At the DFT (r2SCAN) level, CsCl-type IrGa (Pm-3m) shows a ρ of 15.66 g cm⁻³, an average distance from each atom to its closest neighbor of 2.623 angstrom, a length of lattice vector a of 3.029 angstrom and a shortest interatomic distance involving Ir of 2.623 angstrom. Measurements on IrGa (Pm-3m) find a = 3.004 Å (diffraction). At the DFT (PBEsol) level, cubic perovskite BaMoO₃ (Pm3̄m) shows a ρ of 7.246 g cm⁻³, an average distance from each atom to its closest neighbor of 2.171 angstrom, a length of lattice vector a of 4.010 angstrom and an average Mo-site bond length (6 nearest neighbors) of 2.005 angstrom. Experiment gives it a density of 7.079 g/cm³ (perovskite type, X-ray cell volume) and a = 4.04 Å (cubic perovskite). At the DFT (r2SCAN) level, CrPt₄NiP (P4/mmm) shows a ρ of 15.18 g cm⁻³, an average distance from each atom to its closest neighbor of 2.512 angstrom, a length of lattice vector a of 3.885 angstrom, a c of 6.682 angstrom and an average Ni-site bond length (12 nearest neighbors) of 2.711 angstrom. According to r²SCAN+D3(BJ), P₄S₃ (R3̄m) has a ρ of 2.932 g cm⁻³, an average distance from each atom to its closest neighbor of 2.357 angstrom, a length of lattice vector a of 3.406 angstrom, a c of 74.44 angstrom and an average P-site bond length (first coordination sphere) of 2.384 angstrom. Experimentally, P4S3 (Pnma) has a density of 2.03 g/cm³ (single crystal, direct density measurement). At the DFT (r2SCAN) level, Hf₂W₂C₃ (C2/m) shows a ρ of 14.27 g cm⁻³, an average distance from each atom to its closest neighbor of 2.141 angstrom, a length of lattice vector a of 10.71 angstrom, a b-axis lattice constant of 3.166 angstrom, a c of 5.420 angstrom and a lattice angle β of the conventional cell of 105.6 degrees. According to DFT (r2SCAN), InGaBi2 (P3m1) has a ρ of 7.086 g cm⁻³, an average distance from each atom to its closest neighbor of 2.801 angstrom, a length of lattice vector a of 4.621 angstrom, a c of 7.635 angstrom and an average Bi-site bond length (4 nearest neighbors) of 2.842 angstrom. At the DFT (r2SCAN) level, MoMnAs (P4₂/mmc) shows a ρ of 8.329 g cm⁻³ and an average distance from each atom to its closest neighbor of 2.448 angstrom. According to DFT (r2SCAN), Sc₂Cu₂Ga (P4/mbm) has a ρ of 5.653 g cm⁻³, an average distance from each atom to its closest neighbor of 2.583 angstrom, a length of lattice vector a of 6.900 angstrom, a c of 3.537 angstrom and an average Ga-site bond length (14 nearest neighbors) of 3.059 angstrom.